Computed values

Task: estimate the PBE+D3(BJ) result for a sheet of SnSSe [P3m1] (5 layers).
Answer: cleavage energy E$_{cl}$ 0.36 J/m^2

Q: What does PBE give for the (010) surface of Al$_{2}$Mo [Cmmm] (t$_{film}$ = 6.1 Å)?
A: The surface energy σ is 1.83 J/m^2.

Q: What does r²SCAN give for the (110) surface of chalcopyrite CuInS2 [I-42d] (5.9 Å film)?
A: The calculated minimum direct band gap is 1.153 eV.
When bulk CuInS2 (chalcopyrite, I-42d) is measured, the band gap is 1.55 eV.

Q: What does PBE give for Hg$_{3}$SeTe$_{4}$Zn$_{2}$ [Cm]?
A: The average volume per atom is 32.4 Å^3/atom.

Task: estimate the LDA result for a neutral missing N atom in cubic gallium nitride (32-atom host supercell) (remark: doubtful).
Answer: M$_{tot}$ per cell 0.329 Bohr magnetons and largest single-site spin moment (m$_{max}$) 0.008 Bohr magnetons

Q: What does LDA give for a sheet of SnGeBi4Se8 [Cm] (1 layer) (remark: doubtful)?
A: The work function Φ is 5.79 eV.

Task: estimate the PBEsol result for the (010) surface of GePdPtSi [Pmc2$_{1}$] (t$_{film}$ = 6.1 Å).
Answer: work function Φ 4.35 eV

Q: What does vdW-DF-cx give for H$_{8}$La$_{5}$O$_{8}$Y$_{3}$ [P$\bar{4}$m2] (remark: doubtful)?
A: The CBM effective mass is 1.66 m₀.

Q: What does PBE give for Se substituting for B in Co2B [I4/mcm] (1 in 8)?
A: The lattice parameter a is 5.064 Å, the lattice parameter c is 4.325 Å, the ⟨d$_{NN}$⟩ (dopant site, 10-fold coordination) is 2.322 Å and the volume change per atom is 5.662 %.

Q: What does SevenNet-l3i5 (machine-learned potential) give for a neutral missing Na atom in B1 sodium bromide (Na-rich limit, 32-atom supercell)?
A: The E$_{form}$ is 3.12 eV.

Task: estimate the PBEsol result for the (010) surface of NbSn$_{2}$ [Fddd] (t$_{film}$ = 7.4 Å).
Answer: calculated band gap E$_{g}$ 0.00 eV
When bulk NbSn2 (Fddd) is measured, the band gap is 0 eV (a metal, no gap).

Task: estimate the LDA result for LaNdO$_{3}$ [P3m1].
Answer: magnetization M 0.60 Bohr magnetons per atom

Q: What does PBEsol give for TaWCSi [P-1] (under +1.2% of biaxial strain in the (001) plane (on the ordered crystal's own axes))?
A: The lattice parameter a is 3.124 Å, the length of lattice vector b is 5.845 Å and the lattice parameter c is 6.256 Å.

Task: estimate the PBE+D3(BJ) result for Cl substituting for S (site 3 of 3) in TiMoS3Se [P3m1] (1 in 12).
Answer: energy of substitution -0.69 eV

Q: What does PBE give for the (100) surface of Pd2InSb [Pmma] (10.5 Å film)?
A: The surface energy σ is 0.49 J/m^2.

Task: estimate the PBEsol result for a neutral In-on-Sb antisite in InAlPSb [P-4m2] (32-atom cell, from the pure elements).
Answer: E$_{form}$ 1.49 eV